Calculated properties

crystal & space group & case & experiment & theory & remark & result \\
\hline
ScGaAlN$_3$ & No. 156 & (0001) biaxial strain, ε = +0.75% & - & hybrid DFT (HSE06) & - & calculated minimum direct band gap 3.340 eV \\
BaSe$_3$ & No. 7 & - & BaSe3 (P-421m): smallest direct gap 1.7 eV (powder, optical absorption edge) & hybrid DFT (HSE06) & doubtful: it relaxed to a cell whose proportions differ from the given one's by over 8% & calculated minimum direct band gap 1.656 eV; direction-averaged hole mass m$_h$ (harmonic mean) 0.802 m₀ \\
AlSnTe$_3$ & No. 162 & (0001) in-plane biaxial strain of +2%, no out-of-plane cell relaxation & - & DFT (LDA) & - & calculated minimum direct band gap 0.588 eV \\
CaCdOS & No. 186 & - & - & r2SCAN+D4 & - & calculated minimum direct band gap 2.236 eV \\
LuMoO$_4$Cl & No. 2 & (001) in-plane biaxial strain of +2%, no out-of-plane cell relaxation & - & DSH+SOC & - & calculated minimum direct band gap 5.617 eV \\
Na2H2ClF3 & Pm & +4.5% biaxial strain in the (001) plane & - & r2SCAN+rVV10 & - & calculated minimum direct band gap 5.397 eV \\
Ga$_5$AlAs$_2$Sb$_4$ & No. 156 & - & - & hybrid DFT (HSE06) & - & calculated minimum direct band gap 0.221 eV; modulus of rigidity (Hill average) 36.76 GPa; polycrystalline Young's modulus (Hill) 91.06 GPa; C$_{11}$ 111.2 GPa; C$_{12}$ 33.68 GPa; C$_{13}$ 27.52 GPa \\
NaLaRuH6 & F-43m & +6.75% shear strain between [001] and [110] & - & DFT (r2SCAN) & - & calculated minimum direct band gap 2.795 eV \\